Simulation summary

As measured, TiO2 (anatase, I41/amd) has a band gap of 3.2 eV. When TiO2 [Fd-3m] is calculated with HSE06, the calculated band gap is 4.75 eV.
When zincblende AgI (sphalerite-type input structure) is calculated with PBE+D3(BJ), the energy relative to the P4/nmm structure is 10.93 meV/atom.
When BaGa2As2 [P21/c] (-4.5% (010) biaxial strain, out-of-plane dimension fixed) is calculated with PBEsol (remark: doubtful), the energy relative to the unstrained cell is 39.87 meV/atom.
When Li2VCrO4 [C2/m] (+3% uniaxial strain parallel to [001]) is calculated with HSE06, the net magnetic moment is 0.00 μB per atom.
When stannite Cu2HgSnS4 is calculated with PBEsol, the volume is 20.9 Å³ per atom.
When Mn6Ga2CN [P4/mmm] (uniaxial strain ∥ [001]: -2.25%, transverse dimensions constant) is calculated with rSCAN, the calculated band gap is 0.00 eV.
Experimentally, SiC (24-layer polytype, R3m) at ambient pressure has a volume of 10.37 Å³/atom (diffraction). We ran Vashishta (force field) on 24R-SiC [R3m] (at 1.5 GPa) and found that its volume is 10.3 Å³ per atom.
We ran PW91 on SnSi2S6 [C2] and found that its mean electron effective mass is 0.49 electron masses.
When LaYTaNbO8 [P2] (-0.75% biaxial strain in the (001) plane) is calculated with PBEsol, the mean electron effective mass is 2.12 electron masses.
We ran PBEsol on alpha-MoSi2 [I4/mmm] (P = 3 GPa) and found that its lowest optical phonon at the zone centre (negative if imaginary) is 285.6 cm⁻¹.
Experimentally, BaMgGe (P4/nmm) has a volume of 28.42 Å³/atom (diffraction). When BaMgGe [F-43m] is calculated with LDA, the volume is 30.5 Å³ per atom.
We ran revPBE on Hf2TiMoSi4 [Pm] (biaxially strained by +2% in the (001) plane) and found that its density of states within about 0.2 eV of the Fermi level is 0.593 states/eV per atom.